Task: estimate the MACE-MPA-0 (machine-learned potential) result for cubic cadmium zirconate (on the lattice of CaZrO3) (remark: without LO-TO splitting).
Answer: highest-frequency Γ mode without LO–TO splitting 588 cm⁻¹

Q: What does DFT (LDA) give for AgTl (P4/mmm) (remark: without LO-TO splitting)?
A: The highest-frequency Γ mode without LO–TO splitting is 107 cm⁻¹.

Q: What does PET-MAD-S 1.6 (machine-learned potential) give for InGaO₃ (R3c) (-0.8% biaxial strain in the (0001) plane) (remark: without LO-TO splitting)?
A: The highest-frequency Γ mode without LO–TO splitting is 668 cm⁻¹.

Task: estimate the DFT (PBEsol) result for CdZnSSe (Pmc21) (+2.4% uniaxial strain along [010]) (remark: without LO-TO splitting).
Answer: highest-frequency Γ mode without LO–TO splitting 279 cm⁻¹

Task: estimate the GFN1-xTB (tight binding) result for Al₄P₂AsSb (Pmm2) (-3% biaxial strain in the (010) plane) (remark: without LO-TO splitting).
Answer: highest-frequency Γ mode without LO–TO splitting 434 cm⁻¹

Task: estimate the PBE+D3(BJ) result for demicheleite-(Br) (BiSBr) (Pnma) (-4.5% biaxial strain in the (100) plane) (remark: without LO-TO splitting).
Answer: highest-frequency Γ mode without LO–TO splitting 295 cm⁻¹
Measurements on unstrained BiSBr (Pnma) find a highest zone-centre phonon of 286.7 cm⁻¹ (Raman spectroscopy).

Q: What does SevenNet-l3i5 (machine-learned potential) give for Ge₂ZrTiO₆ (P4/mmm) (remark: without LO-TO splitting)?
A: The highest-frequency Γ mode without LO–TO splitting is 791 cm⁻¹.

Task: estimate the DFT (PBEsol) result for CdHgSSe (P3m1) (-3% biaxial strain in the (0001) plane) (remark: without LO-TO splitting).
Answer: highest-frequency Γ mode without LO–TO splitting 268 cm⁻¹

Q: What does DFT (PBEsol) give for HfSiC₂ (P3m1) (remark: without LO-TO splitting)?
A: The highest-frequency Γ mode without LO–TO splitting is 819 cm⁻¹.

Task: estimate the Stillinger-Weber (force field) result for HgZnTe₂ (P-4m2) (-1.5% biaxial strain in the (110) plane) (remark: without LO-TO splitting).
Answer: highest-frequency Γ mode without LO–TO splitting 263 cm⁻¹

Q: What does PET-OMat-S (machine-learned potential) give for CoRuSi₂Ge₂ (R-3m) (remark: without LO-TO splitting)?
A: The highest-frequency Γ mode without LO–TO splitting is 303 cm⁻¹.

Task: estimate the DFT (PBE) result for Pb₃SSe₂ (P-3m1) (remark: without LO-TO splitting).
Answer: highest-frequency Γ mode without LO–TO splitting 194 cm⁻¹